Simulation summary

Task: estimate the DFT-r2SCAN result for ordered Na0.25Rb0.75H (C2).
Answer: electron band mass 0.53 m_e

Task: estimate the DFT-PBE result for alpha-Si3N4 (P31c) (-2.4% uniaxial strain along [0001]).
Answer: ⟨ε⊥⟩ 0.537 %

Q: What does GW (G0W0@PBE) give for rock-salt PbTe (Fm-3m)?
A: The computed band gap Eg is 1.09 eV.
Measurements on PbTe (Fm-3m) find a band gap of 0.19 eV (rock salt, 4 K, earlier experiment).

Task: estimate the DFT-r2SCAN result for cubic potassium hexachlorostannate (Fm-3m).
Answer: volume 28.0 Å³/atom
Measurements on K2SnCl6 (Fm-3m) find a volume of 27.64 Å³/atom (diffraction).